First-principles data

O3-lithium cobaltate(11-20) surface, film 7.0 angstroms in thickness
functional: DFT (PBEsol)
surface energy γ: 2.37 J m⁻²

SrCaGe(001) surface [Pnma, no. 62], 18.4 Å thick film
functional: DFT (PBE)
surface energy γ: 0.61 J m⁻²

PbF$_{2}$(001) surface [P4$_{1}$2$_{1}$2, no. 92], 6.0 Å thick film
functional: HSE06@PBE
calculated energy gap: 5.40 eV
experiment: bulk PbF2 (phase not stated): band gap = 5.8 eV (300 K)

lautite (CuAsS), (100) surface plane, 16.9 Å thick film
functional: BLYP
remark: doubtful: it includes the strain energy of another functional's geometry
surface energy γ: 0.22 J m⁻²

TiMo [Cmmm], (100) surface, 4.8 Å film
functional: DFT (PBE)
surface energy γ: 2.42 J m⁻²

KMo2AgC2 [P-6m2], neutral Ag vacancy, 24-atom cell, from the pure elements
functional: PET-MAD-S 1.6 (machine-learned potential)
ΔE$_{f}$: 1.36 eV

rutile VO$_{2}$, neutral vanadium vacancy, 24-atom simulation cell
functional: DFT (PBEsol)
remark: doubtful
density of electronic states g(E) within roughly 0.4 eV on either side of the Fermi level: 0.402 states/eV per atom

ScInAlN3 [P3m1], (11-20) surface, 6.2 Å film
functional: revPBE
remark: doubtful: it includes the strain energy of another functional's geometry
surface energy γ: 1.79 J m⁻²

Cu$_{2}$Sb [P4/nmm, no. 129], neutral Cu-on-Sb antisite, supercell of 24 atoms, under antimony-rich conditions
functional: r2SCAN meta-GGA
remark: doubtful: it includes the strain energy of another functional's geometry
ΔE$_{f}$: 1.12 eV

C40 CrSi$_{2}$(0001) surface, 4.2 Å thick film
functional: AM05
remark: doubtful
work function φ: 4.21 eV
experiment: CrSi2 (P6222): work function = 3.7 eV

Al$_{4}$As$_{3}$P [P$\bar{4}$3m, no. 215]
functional: GFN1-xTB (tight binding)
average volume per atom: 21.5 Å³ per atom

Co [Im-3m]
functional: DFT (PBEsol)
density of electronic states g(E) within roughly 0.4 eV on either side of the Fermi level: 1.443 states/eV per atom
degree of spin polarisation around E$_{F}$: -77.59 %
maximum atom-resolved spin moment: 1.713 Bohr magnetons
experiment: Co (Im-3m): ordered moment = 1.7 μB (film, for Co)

paraelectric SbSI, Si dopant on a Sb site, 1/8 substitution
functional: r2SCAN+D3(BJ)
substitution energy E$_{sub}$: 0.67 eV

Si4CGe3 [R3m], Co substituting for Si (next to 1 C), 1 in 16
functional: r2SCAN meta-GGA
unit-cell parameter a: 3.741 Å
c: 36.61 Å
⟨d$_{NN}$⟩ at the dopant site: 1.780 Å
volume change per atom: -1.066 %

CdZn6O7 [C2/m]
functional: DFT-LDA
remark: doubtful: it includes the strain energy of another functional's geometry
formation energy: -1.47 eV per atom

RhCo [P$\bar{6}$m2, no. 187]
functional: DFT (PBE)
magnetization M: 1.25 μB/atom

LiAlH$_{4}$ [P$\bar{4}$3m, no. 215], Cd dopant on an Al site, 1/8 substitution
functional: DFT (PBEsol)
net spin magnetization integrated over the cell: 1 Bohr magnetons
maximum atom-resolved spin moment: 0.069 Bohr magnetons

PtS$_{2}$, freestanding sheet
functional: HSE06 hybrid DFT
calculated energy gap: 2.61 eV

InGaAlP$_{3}$(11$\bar{2}$0) surface [P3m1, no. 156], 8.0 Å thick film
functional: PBE0@PBE
calculated min. direct gap: 3.017 eV

Ca3Ag3As2P [P-62m]
functional: DFT (PBEsol)
formation energy: -0.81 eV per atom

Sr$_{4}$Hf$_{2}$ZrTiO$_{12}$ [P4/m, no. 83]
functional: PBEsol+U
electron effective mass: 0.77 m₀

L11 NiCu [R-3m], (10-10) surface, 4.3 Å film
functional: RPBE
work function φ: 4.58 eV

In2GaAs2Sb [Imm2], (100) surface, 8.6 Å film
functional: HSEsol
ionization energy: 5.31 eV

RuGe$_{2}$ [Fm$\bar{3}$m, no. 225]
functional: DFT-LDA
remark: doubtful: it includes the strain energy of another functional's geometry
formation energy: -0.03 eV per atom